Calculated properties

Ca3SnF2 [Cmcm] by PBE0 => volume 23.1 Å³ per atom
Rh₃Zn [P6₃/mmc, hexagonal] by DFT (PBEsol) => volume 13.5 Å³ per atom
MgCu4Sn [F-43m] by DFT (r2SCAN) => volume 14.2 Å³ per atom
BiO₄Y [P2/c, monoclinic] by MACE-MPA-0 (machine-learned potential) => volume 13.9 Å³ per atom
Ge₂Ru₆SnZr₃ [Immm, orthorhombic] by PET-OMat-S (machine-learned potential) => volume 16.0 Å³ per atom
AlInSb₂ [I-42d, tetragonal] by DFT (r2SCAN) => volume 32.2 Å³ per atom
AgLu₂Pd [P4/mmm, tetragonal] by hybrid DFT (HSE06) => volume 21.6 Å³ per atom
Cr₂Mn [Cmcm, orthorhombic], -0.8% biaxial strain in the (010) plane by MEAM (force field) => volume 12.1 Å³ per atom
AuPdTi [I4mm, tetragonal], -0.5% biaxial strain in the (110) plane by DFT (r2SCAN) => volume 15.9 Å³ per atom
chalcopyrite BCuSe₂, +1% biaxial strain in the (001) plane by DFT (PBEsol) => volume 16.7 Å³ per atom
Cu₅Mg [P6/mmm, hexagonal] by DFT (PBEsol) => volume 13.4 Å³ per atom
PdRh₃ [P4/mmm, tetragonal] by DFT-LDA => volume 13.5 Å³ per atom
Bi₂MgNi₂Y [P-3m1, trigonal] by DFT-LDA => volume 19.2 Å³ per atom
TaTiZn₂ [P4/mmm, tetragonal] by HISS => volume 15.7 Å³ per atom
Au₂HfTi [P4mm, tetragonal] by MACE-MPA-0 (machine-learned potential) => volume 18.1 Å³ per atom
AlCuGe₂O₆ [R3, rhombohedral], at 8 GPa by DFT (r2SCAN) => volume 9.1 Å³ per atom
Ga₅P₄Sb [R3m, rhombohedral] by DFT (r2SCAN) => volume 21.8 Å³ per atom
Au₂GeHgTe₄ [I-42m, tetragonal], +0.5% uniaxial strain along [100] by PET-MAD-S 1.6 (machine-learned potential) => volume 31.7 Å³ per atom
Cd₃S₄SeZn₂ [R3m, rhombohedral], -1% uniaxial strain along [11-20] by BEEF-vdW => volume 24.7 Å³ per atom
AlO₃Sb [Pm-3m, cubic] by SevenNet-l3i5 (machine-learned potential) => volume 10.6 Å³ per atom
Ba2AlNbO6 [Fm-3m], +1.2% uniaxial strain along [111] by rMS-RPBEl => volume 13.0 Å³ per atom
As₂BrClSr₄ [P2/m, monoclinic] by rev-vdW-DF2 => volume 32.1 Å³ per atom
rock-salt ZrN [Fm-3m], -1.6% biaxial strain in the (111) plane by hybrid DFT (HSE06) => volume 11.7 Å³ per atom [measured: unstrained ZrN (Fm-3m): volume 11.99 Å³/atom (diffraction)]
MgSe (magnesium selenide) [P4₂/mnm, tetragonal], -0.8% biaxial strain in the (100) plane by PBEsol+D4 => volume 26.8 Å³ per atom
NPV₂ [P6₃/mmc, hexagonal] by PET-OMAD-S (machine-learned potential) => volume 10.6 Å³ per atom
CLaMo₂Si₂ [P4/mmm, tetragonal] by r²SCAN+SOC => volume 16.4 Å³ per atom
InLaSe₂ [R3m, rhombohedral] by SevenNet-l3i5 (machine-learned potential) => volume 33.2 Å³ per atom
TiSiO₄ (titanium orthosilicate) [F-43m, cubic], +3% biaxial strain in the (001) plane by MACE-MPA-0 (machine-learned potential) => volume 21.1 Å³ per atom
AgAsCl₆Rb₂ [Fm-3m, cubic] by rSCAN => volume 27.3 Å³ per atom
cubic CdO2 [Pa-3] by PBEsol+D3(BJ) => volume 12.2 Å³ per atom
Br₆CdK₂Sn [R3, rhombohedral] by DFT (r2SCAN) => volume 34.5 Å³ per atom
NOSc₂ [R-3m, rhombohedral] by MACE-MPA-0 (machine-learned potential) => volume 11.3 Å³ per atom